HSE run on Ti2WCu6 (P6/mmm, hexagonal) (remark: doubtful: it includes the strain energy of another functional's geometry) finished: energy of formation = 0.1 eV/atom
PET-OMat-S (machine-learned potential) run on Y4Ti4Pb3Ge (I4mm, tetragonal) finished: energy of formation = -0.4 eV/atom
r²SCAN+D3(BJ) run on RhCuTe4 (P2/m), +1.6% uniaxial strain along [100] finished: calculated band gap = 0.0 eV
r²SCAN run on MgCuF4 (P21/c), on the lattice of MgAgF4 finished: net moment = 0.2 μB/atom
GGA-PBEsol run on Ba2AuO2Cl (R-3m, rhombohedral) finished: calculated band gap = 2.2 eV
TASK run on La4N2S3 (C2/c), +1.5% uniaxial strain along [010] finished: calculated band gap = 2.8 eV
AM05+SOC run on BaIrF6 (R-3m, rhombohedral), -1.5% biaxial strain in the (11-20) plane finished: net moment = 0.0 μB/atom
rVV10 run on AgI (Cmme) (remark: without LO-TO splitting) finished: top optical phonon = 196 cm-1; vs expt.: AgI (P63mc): highest zone-centre phonon 112 cm⁻¹ (nanostructure, Raman scattering)
rMS-RPBEl run on Nb3RuMo4 (P4/mmm, tetragonal) finished: density of states within about 0.2 eV of the Fermi level = 0.934 states/eV per atom
r²SCANh run on half-Heusler NbRhSn, +1.5% uniaxial strain along [111] finished: calculated smallest direct gap = 1.552 eV
HSE run on tetragonal WO3 (P4/ncc), +3% uniaxial strain along [110], other dimensions held (remark: doubtful) finished: calculated smallest direct gap = 1.718 eV, energy relative to the unstrained cell = 15.60 meV/atom, uniaxial stress, positive in tension = 13.19 GPa; vs expt.: unstrained WO3 (P21/c): smallest direct gap 3.5 eV (direct optical gap, photoelectrochemical)
GGA-PBEsol run on YGaCO (R-3m, rhombohedral) finished: energy of formation = -1.4 eV/atom
GGA-PBEsol run on InBAl3N5 (R3m, rhombohedral) finished: lowest optical phonon at the zone centre (negative if imaginary) = 74.98 cm⁻¹
GGA-PBEsol run on NaAlSe2 (I4/mcm, tetragonal) finished: lowest optical phonon at the zone centre (negative if imaginary) = 70.59 cm⁻¹, mean lattice thermal conductivity at 300 K = 1.800 W/(m K), lattice thermal conductivity across the c axis at 300 K = 0.811 W/(m K), lattice thermal conductivity along the c axis at 300 K = 3.777 W/(m K), mean lattice thermal conductivity at 300 K with a single isotope of each element = 1.817 W/(m K)
optB88-vdW run on BaZnTe2O7 (Ama2), -2% biaxial strain in the (001) plane finished: calculated smallest direct gap = 2.169 eV
GGA-PBEsol run on CsHS (I4mm) finished: volume = 32 Å³/atom